Formula; Space group; System; Theory; Remark; Result; measured
NbC; P-6m2; on the lattice of NbN; DFT (PBEsol); -; "average nearest-neighbor distance 2.215 Å; average C-site bond length (6 nearest neighbors) 2.215 Å"; -
Ag2AuGe; F-43m, cubic; constrained to the Li2AuGe lattice; PBEsol+D3(BJ); -; calculated band gap E_g 0.00 eV; -
SiO2; I41/amd, tetragonal; -; DFT (PBEsol); -; bulk modulus K 237 GPa; SiO2 (amorphous, fused silica): bulk modulus = 37 GPa (298 K, adiabatic)
Ga2AlNAs2; I-4m2, tetragonal; -; DFT (PBEsol); -; bulk modulus K 91 GPa; -
LiI; Fm-3m, cubic; -; DFT (PBEsol); -; "Voigt-Reuss-Hill Poisson ratio ν_VRH 0.228; polycrystalline P-wave velocity 3.146 km/s; polycrystalline transverse sound velocity 1.866 km/s; elastic-constant Debye temperature T_D 208.5 K"; Poisson's ratio = 0.264 (single crystal, 300 K), longitudinal speed of sound = 2.85 km/s (298 K), transverse speed of sound = 1.608 km/s (isotropic speed), Debye temperature = 177 K (NaCl structure, 298 K, from elastic constants, from room-temperature elastic constants)
IrAl3; P63/mmc, hexagonal; biaxial ε_∥ = -1.5%, (0001) plane; RPBE; -; "N(E) within ~0.2 eV of E_F 0.236 states/eV per atom; E_strained − E_unstrained 9.306 meV per atom; average in-plane stress (tensile positive) -6.460 GPa"; -
CaAg3; Pm-3m, cubic; -; r2SCAN meta-GGA; -; calculated band gap E_g 0.00 eV; -
TiAl; P-6m2; 1 + 1 superlattice; DFT (PBE); -; magnetic moment 0.00 μB/atom; -
LaAg; Pm-3m, cubic; constrained to the ScAg lattice; DFT (PBEsol); without LO-TO splitting; maximum zone-center phonon frequency (no LO-TO splitting) 185 1/cm; -
zinc-blende CdTe; F-43m; at 1 GPa; r2SCAN+rVV10; -; average volume per atom 34.0 Å³ per atom; CdTe (F-43m) at ambient pressure: volume = 34.01 Å³/atom (diffraction)
AlB2-type YB2; -; at a pressure of 4 GPa; r2SCAN meta-GGA; -; average volume per atom 11.9 Å³ per atom; YB2 (P6/mmm) at ambient pressure: volume = 11.98 Å³/atom (diffraction)
rocksalt ScSe; Fm-3m, cubic; -; DFT (PBEsol); -; bulk modulus K 92 GPa; -
AlBN2; Pm, monoclinic; -; rev-vdW-DF2; -; "d_min(B–first shell) 1.377 Å; d_max from B to its first coordination shell 1.377 Å"; -
HfPtSi; F-43m, cubic; (001) plane strained biaxially by +2.4%, remaining dimensions unchanged; HSE06@PBE; -; calculated direct band gap 2.577 eV; -
CsBi; P4/mmm; -; DFT (PBEsol); -; elastic-constant Debye temperature T_D 159.5 K; -
ordered Ge0.5Si0.5C; P-4m2, tetragonal; uniaxial strain ∥ [001]: +1%, transverse dimensions constant; HSE06@PBE; -; calculated band gap E_g 2.32 eV; -
B4SbP3; P-43m, cubic; -; DFT-LDA; -; average electron effective mass 0.31 m₀; -
AuPd2InSn2; P-3m1, trigonal; -; DFT (PBEsol); -; E_f -0.30 eV/atom; -
zinc-blende BeS; F-43m; -; DFT (PBEsol); -; "Voigt-Reuss-Hill Poisson ratio ν_VRH 0.223; polycrystalline P-wave velocity 8.776 km/s; polycrystalline transverse sound velocity 5.242 km/s; elastic-constant Debye temperature T_D 713.9 K"; -
HfNiGe; F-43m; -1.2% biaxial strain in the (001) plane; PET-OMat-S (machine-learned potential); -; "average lattice thermal conductivity at room temperature 18.43 W/m-K; phonon thermal conductivity perpendicular to the c-axis at room temperature 18.87 W/m-K; κ_L,c(300 K) 17.56 W/m-K; average lattice thermal conductivity of the isotopically pure crystal at room temperature 19.23 W/m-K"; -
Zn2STe; R3m; -1.5% uniaxial strain along [0001]; WC; doubtful: the gap is so narrow that the bands may be inverted; average electron effective mass 0.11 m₀; -
LiBGeO4; I-4, tetragonal; -; rev-vdW-DF2; -; average volume per atom 10.2 Å³ per atom; volume = 9.99 Å³/atom (diffraction)
CaF2-type PtGa2; -; biaxial ε_∥ = -3%, (110) plane; PET-MAD-S 1.6 (machine-learned potential); -; "E_strained − E_unstrained 9.696 meV per atom; average in-plane stress (tensile positive) -3.584 GPa"; -
AlB2-type MoB2; -; -; DFT (PBEsol); -; bulk modulus K 321 GPa; bulk modulus = 317 GPa (powder, synchrotron XRD in a diamond anvil cell to 32.1 GPa)